Simulation summary

Q: What does the Hubbard-I limit (on PBEsol, with multiplets scaled to measurement) give for PrY3Zn2 (#123)?
A: The f ion's valence in the Hubbard-I limit is 3 and the energy to bring an electron from the filled bands into the f shell, in the Hubbard-I limit is 2.2 eV.

Q: What does the Hubbard-I limit (on PBEsol, with multiplets scaled to measurement) give for Nd3Rh2Ge2 (#57)?
A: The f ion's valence in the Hubbard-I limit is 3 and the energy to bring an electron from the filled bands into the f shell, in the Hubbard-I limit is 2.2 eV.